At the vdW-DF-cx level, the (110) surface of InCu3O2 (space group Cmce) (9.2 Å film) shows a calculated direct gap E_g,dir of 0.716 eV.
At the HISS level, a (001) film of LiCaAs (about 8 Å thick) shows a calculated direct gap E_g,dir of 1.341 eV.
According to HISS, the (11-20) surface of Sc2Te3 (space group R-3) (10.6 Å film) has a calculated direct gap E_g,dir of 1.600 eV.
At the HSE06 level, the (11-20) surface of Cd3Zn2SSe4 (space group R3m) (4.1 Å film) shows a calculated direct gap E_g,dir of 3.005 eV.
At the PBEsol level, the (100) surface of In4AlAsSb4 (space group Imm2) (9.0 Å film) shows a calculated direct gap E_g,dir of 0.662 eV.
According to LDA, the (1 1 0) surface of monoclinic Na₃BiO₄ (space group No. 13) (slab thickness = 8.5 Å) (remark: doubtful: the gap is so narrow that the bands may be crossed or inverted) has a calculated direct gap E_g,dir of 0.027 eV. When bulk Na3BiO4 (monoclinic, P2/c) is measured, the band gap is 2.61 eV (powder).
At the r²SCAN+SOC level, Ba2SrCl6 (space group Immm) shows a calculated direct gap E_g,dir of 5.958 eV.
At the PBEsol level, tetragonal Sr₄Bi₂O (space group No. 107) shows a calculated direct gap E_g,dir of 0.949 eV.
At the HSE06 level, a freestanding sheet of monoclinic CdGeBr₄ (space group No. 12) (1L) shows a calculated direct gap E_g,dir of 3.965 eV.
At the HSEsol level, the (1 0 0) surface of tetragonal Cs₂N₃Br (space group No. 127) (slab thickness = 12.5 Å) shows a calculated direct gap E_g,dir of 4.864 eV.
According to HSEsol, a freestanding sheet of rhombohedral SnPS₃ (space group No. 148) (2-layer slab) has a calculated direct gap E_g,dir of 2.510 eV.
According to PBEsol, a (11-20) thin film of FrZnBi (around 9 angstroms thick, outermost bismuth swapped out for arsenic) has a calculated direct gap E_g,dir of 0.883 eV.
At the PBE0@PBE level, Li2SiO3 (space group Cmc21) shows a calculated direct gap E_g,dir of 8.299 eV.
At the HLE17 level, the (0 1 0) surface of orthorhombic CsKC₂ (space group No. 62) (slab thickness = 11.7 Å) shows a calculated direct gap E_g,dir of 3.267 eV.
According to HSE06, hexagonal CsSnSb (space group No. 186) has a calculated direct gap E_g,dir of 0.611 eV.
According to rVV10, a freestanding sheet of monoclinic WMoS₃Se (space group No. 8) (1L) has a calculated direct gap E_g,dir of 1.554 eV.